Al5Ni4Ta (P4/mmm), +1.5% isotropic strain within the (001) plane / r2SCAN / unit-cell edge length a: 2.908 Å / c: 15.16 Å / mass per unit volume: 7.133 g/cm3 / mean nearest-neighbour distance: 2.520 Å / min. Ni–1NN distance: 2.474 Å / largest Ni–ligand distance in the first coordination shell: 2.494 Å
Ti2InN (P63/mmc) / PBEsol / unit-cell edge length a: 3.052 Å / c: 13.89 Å / mass per unit volume: 6.656 g/cm3 / mean nearest-neighbour distance: 2.297 Å; vs measured: a = 3.07, c = 13.97 Å (hexagonal), density 6.54 g/cm³ (hexagonal, X-ray density)
Ni2Se (Cmcm) / r2SCAN+rVV10 / unit-cell edge length a: 3.525 Å / lattice parameter b: 14.48 Å / c: 3.581 Å / mass per unit volume: 7.134 g/cm3 / mean nearest-neighbour distance: 2.289 Å
Mo2V3NbSi2 (Pmm2), +1.5% uniaxial deformation along [010] / r2SCAN / unit-cell edge length a: 4.775 Å / lattice parameter b: 4.967 Å / c: 4.772 Å / mass per unit volume: 7.244 g/cm3 / mean nearest-neighbour distance: 2.471 Å / min. Mo–1NN distance: 2.468 Å
Ta6S (P-1) / r2SCAN / unit-cell edge length a: 5.246 Å / lattice parameter b: 7.548 Å / c: 7.548 Å / mass per unit volume: 15.17 g/cm3 / mean nearest-neighbour distance: 2.504 Å; vs measured: a = 5.243 Å (diffraction, on the paper's own axes); Ta6S (C2/c): density 15.21 g/cm³ (directly measured density)
Sn2HfS4Se2 (P-3m1) / r2SCAN+D3(BJ) / unit-cell edge length a: 3.699 Å / c: 18.09 Å / mass per unit volume: 5.440 g/cm3 / mean nearest-neighbour distance: 2.593 Å
Cr7V (I4/mmm), 2 GPa / r2SCAN / unit-cell edge length a: 4.011 Å / c: 11.37 Å / mass per unit volume: 7.531 g/cm3 / mean nearest-neighbour distance: 2.452 Å / min. V–1NN distance: 2.467 Å / largest V–ligand distance in the first coordination shell: 2.467 Å
ZnAg3YLa (Cm), +2% isotropic strain within the (100) plane / r2SCAN / unit-cell edge length a: 10.78 Å / lattice parameter b: 4.753 Å / c: 7.330 Å / mass per unit volume: 7.451 g/cm3 / mean nearest-neighbour distance: 2.833 Å / min. Zn–1NN distance: 2.633 Å
AuRb2Br7 (I4/mmm) / HSE06 / unit-cell edge length a: 8.120 Å / c: 11.58 Å / mass per unit volume: 4.033 g/cm3 / mean nearest-neighbour distance: 2.795 Å
Hg3CdBe3S7 (R3m), +0.5% uniaxial deformation along [0001] / r2SCAN / unit-cell edge length a: 3.803 Å / c: 69.10 Å / mass per unit volume: 5.560 g/cm3 / mean nearest-neighbour distance: 2.267 Å / min. Hg–1NN distance: 2.460 Å / largest Hg–ligand distance in the first coordination shell: 2.548 Å
Ti2VIr2CoAl2 (P-4m2), P-4m2 order with 33% unlike pairs / r2SCAN / unit-cell edge length a: 4.226 Å / c: 6.217 Å / mass per unit volume: 9.633 g/cm3 / mean nearest-neighbour distance: 2.606 Å
MoMnBa2O6 (Fm-3m) / PBEsol / unit-cell edge length a: 8.004 Å / mass per unit volume: 6.755 g/cm3 / mean nearest-neighbour distance: 2.137 Å; vs measured: a = 8.182 Å (diffraction)
PuCoC2 (Amm2), +1.5% biaxial strain in the (001) plane / PBEsol / unit-cell edge length a: 3.612 Å / lattice parameter b: 4.555 Å / c: 5.788 Å / mass per unit volume: 11.40 g/cm3 / mean nearest-neighbour distance: 1.836 Å / min. Pu–1NN distance: 2.610 Å
Co5RuWNb (Pmm2) / r2SCAN / unit-cell edge length a: 3.621 Å / lattice parameter b: 3.651 Å / c: 7.261 Å / mass per unit volume: 11.63 g/cm3 / mean nearest-neighbour distance: 2.532 Å
ordered Cd0.5Hg0.5Se0.25Te0.75 (Fmm2) / HSE06 / unit-cell edge length a: 9.141 Å / lattice parameter b: 9.158 Å / c: 12.90 Å / mass per unit volume: 6.691 g/cm3 / mean nearest-neighbour distance: 2.744 Å
ordered Cd0.2Zn0.8S0.4Te0.6 (Cm) / HSE06 / unit-cell edge length a: 13.88 Å / lattice parameter b: 4.212 Å / c: 10.25 Å / mass per unit volume: 5.210 g/cm3 / mean nearest-neighbour distance: 2.461 Å / cell angle beta (conventional cell): 119.1 deg